Simulation summary

Crystal & Space group & System & Theory & Remark & Result & measured \\
\hline
zinc(II) oxide & - & neutral interstitial copper (Cu$_\text{i}$), 36-atom cell, Zn-rich & PBEsol & doubtful: it includes the strain energy of another functional's geometry & E$_{form}$ 2.70 eV & - \\
Ru$_{3}$Rh & No. 221 & - & PBEsol+D3(BJ)-ATM & - & transverse elastic wave velocity in the polycrystal 4.262 km s⁻¹; Debye temperature (elastic) 595.1 K & - \\
La$_{2}$GaAlO$_{6}$(11$\bar{2}$0) & No. 148 & 5.4 Å film & LDA & - & conduction band minimum below the vacuum level 2.90 eV & - \\
covellite CuS & P63/mmc & (0001) surface, 21.6 Å film & PBEsol & - & mean density of states in a window of roughly ±0.2 eV centred on E$_{F}$ 0.248 states/eV per atom & - \\
ScInN$_{2}$ & No. 123 & titanium at the scandium position (Ti$_\text{Sc}$), 1 in 8 & PBE & - & lattice constant a 3.238 Å; cell length c 4.641 Å; average distance from the dopant site to its 6 nearest neighbors 2.219 Å; atomic volume change ΔΩ/Ω$_{0}$ -0.924 % & - \\
In$_{4}$As$_{2}$NSb & No. 6 & - & PBEsol+D3(BJ) & doubtful: it includes the strain energy of another functional's geometry & alloy formation enthalpy from the Pmm2 parent compounds In$_{4}$As$_{3}$Sb and In$_{4}$N$_{3}$Sb 67.19 meV/atom & - \\
platinum(IV) sulfide & No. 164 & two-dimensional structure, 1 layer & HSE06 & - & calculated band gap E$_{g}$ 2.73 eV & PtS2 (1T layered, P-3m1): band gap 1.03 eV (few layers, film, 3.8 nm, 77 K, STS) \\
barium chloride & No. 189 & - & TPSS & - & calculated band gap E$_{g}$ 4.74 eV & - \\
MoW$_{3}$S$_{8}$ & - & two-dimensional structure & HSE06@PBE & - & valence band maximum below the vacuum level 5.92 eV & - \\
In$_{6}$Te$_{2}$Se$_{3}$S & No. 8 & two-dimensional structure, 1 layer & r2SCAN+D3(BJ) & - & cleavage energy 0.22 J/m² & - \\
WMoS$_{4}$ & No. 8 & - & PBE+D3(BJ) & - & cell volume per atom 17.3 Å³ per atom & - \\
beta-TaNO & P21/c & Cl substituting for O, 1 in 8 & SevenNet-l3i5 (machine-learned potential) & - & substitutional energy 4.43 eV & - \\
magnesium tantalate(100) & No. 136 & 7.1 Å film & PBEsol & - & conduction band minimum below the vacuum level 4.76 eV & - \\
Ca$_{2}$Al$_{7}$GaO$_{14}$ & No. 1 & - & MACE-MPA-0+D3(BJ) (machine-learned potential) & - & heat of formation -3.14 eV/atom & - \\
ilmenite NaSbO3 & R-3 & (11-20) surface, 10.7 Å film & r²SCAN & - & conduction band minimum below the vacuum level 4.64 eV & - \\
L10 FePt & P4/mmm & - & PBE & - & mean density of states in a window of roughly ±0.2 eV centred on E$_{F}$ 0.624 states/eV per atom; mean Fermi speed 5.291 10⁵ m/s; spin polarization near the Fermi level -35.65 %; largest local magnetic moment (spin contribution) 2.825 μ_B & ordered moment 2.8 μB (for Fe, by neutron diffraction, on a bulk sample) \\